First-principles data

crystal	space group	theory	cell volume per atom [Å3/atom]	experiment
RuCu4Ni4	I4/mmm	MACE-MPA-0 (machine-learned potential)	11.8	-
alpha-GaLiO2	-	SevenNet-0 (machine-learned potential)	9.2	GaLiO2 (Pna21): volume 10.75 Å³/atom (diffraction)